GGA-PBE run on orthorhombic Au3CuSn4 (space group Pmma) (remark: doubtful: it includes the strain energy of another functional's geometry) finished: formation enthalpy = -0.11 eV atom⁻¹
GGA-PBEsol run on monoclinic AlNbO4, under uniaxial strain of +1% in the [001] direction finished: lattice parameter a = 12.14 Å, cell length b = 3.763 Å, unit-cell parameter c = 6.539 Å, crystallographic density Dx = 4.304 g/cm^3, mean nearest-neighbor separation = 1.865 Å, smallest first-neighbour distance of oxygen = 1.798 Å [experimental value: AlNbO4 (C2/m): a = 12.156, b = 3.735, c = 6.489 Å (X-ray powder diffraction, on the paper's own axes)]
GGA-PBEsol run on Sn5As3 (space group R3m) (remark: doubtful: it includes the strain energy of another functional's geometry) finished: formation enthalpy = -0.03 eV atom⁻¹
GFN1-xTB (tight binding) run on rhombohedral Bi2Se3 (space group R-3m) finished: softest optical mode frequency at q = 0 (negative if unstable) = 46.28 cm-1